{"compound": "BaAl2O(BO3)2", "space_group": "R32", "method": "HSE06", "calculated energy gap [eV]": 6.41, "measured": "optical gap 6.19 eV"}
{"compound": "Ho3Ta5Os8", "space_group": "Pm-3m", "method": "r2SCAN", "bulk modulus K [GPa]": 238}